Simulation summary

| Formula | Symmetry | Case | Method | Calculated band gap [eV] | observed |
|---|---|---|---|---|---|
| TiPtAl2 | Fm-3m, No. 225 | +1% strain applied along the [110] axis | WC | 0.00 | - |
| HfSnSi2O8 | Immm, No. 71 | - | PBE+U | 1.91 | - |
| Li3Co2TaO6 | C2/m | - | GGA-PBEsol | 0.00 | - |
| LiBaLaHf3O9 | P3m1, No. 156 | - | SCAN | 4.06 | - |
| PbCdSeTe | R3m, No. 160 | 2 GPa | HSE06 | 0.39 | - |
| AgMgBO3 | C2/c | on the lattice of NaMgBO3 | PBE0@PBE | 3.44 | - |
| LaBiFe2O6 | P4/mmm, No. 123 | - | r²SCAN | 0.00 | LaBiFe2O6 (orthorhombic perovskite, Pnma): band gap = 2.17 eV (ceramic, UV-Vis-NIR diffuse reflectance) |
| zinc-blende ZnS | F-43m | - | HSE06 | 3.47 | band gap = 3.7 eV (zinc blende) |